First-principles data

Compound & Space group & Case & Functional & Result & experiment \\
\hline
21H-silicon carbide & - & - & PBEsol & lowest Γ-point phonon frequency excluding acoustic modes (imaginary reported as negative) 43.95 cm^-1; mean electronic dielectric constant ε∞ 7.167; directionally averaged long-wavelength refractive index 2.677; linear birefringence (e-ray index minus o-ray index) 0.042 & SiC (3C, F-43m): electronic permittivity 6.52; SiC (6-layer polytype, P63mc): size of the birefringence 0.043 (at 589 nm, Thibault's sodium-light value); SiC (α, wurtzite, P63mc): refractive index 2.65 (300 K) \\
CoFe₃Hf₄ & P4/mmm, tetragonal & - & PBEsol & lowest Γ-point phonon frequency excluding acoustic modes (imaginary reported as negative) 55.94 cm^-1 & - \\
Mn₅Pd & P6̄2m, hexagonal & - & PBEsol & lowest Γ-point phonon frequency excluding acoustic modes (imaginary reported as negative) 167.5 cm^-1 & - \\
MgTe₃Zn₂ & I4̄m2, tetragonal & - & PBEsol & lowest Γ-point phonon frequency excluding acoustic modes (imaginary reported as negative) 46.63 cm^-1; mean electronic dielectric constant ε∞ 7.758; directionally averaged long-wavelength refractive index 2.785 & - \\
CdO₄Rb₂Ti & I4̄, tetragonal & - & PBEsol & lowest Γ-point phonon frequency excluding acoustic modes (imaginary reported as negative) 57.89 cm^-1; mean electronic dielectric constant ε∞ 3.437; directionally averaged long-wavelength refractive index 1.854; linear birefringence (e-ray index minus o-ray index) -0.045 & - \\
Ag₅S₄Sb & C2/m, monoclinic & - & PET-MAD-S 1.6 (machine-learned potential) & lowest Γ-point phonon frequency excluding acoustic modes (imaginary reported as negative) -68.49 cm^-1 & - \\
Ag₂BiCs₄P & Amm2, orthorhombic & - & PBEsol & lowest Γ-point phonon frequency excluding acoustic modes (imaginary reported as negative) 33.56 cm^-1; lowest photon energy hν with α ≥ 10 μm⁻¹ 1.691 eV; optical reflectivity at a wavelength of 589 nm 38.73 %; index of refraction n for 589 nm light 3.793; optical constant k at λ = 589 nm 1.338; index of refraction n for 193 nm light 1.032 & - \\
Al₂InN₄Sc & P3m1, trigonal & fixed InGaAl₂N₄ cell & PBEsol & lowest Γ-point phonon frequency excluding acoustic modes (imaginary reported as negative) 59.78 cm^-1; mean electronic dielectric constant ε∞ 5.859; directionally averaged long-wavelength refractive index 2.420 & - \\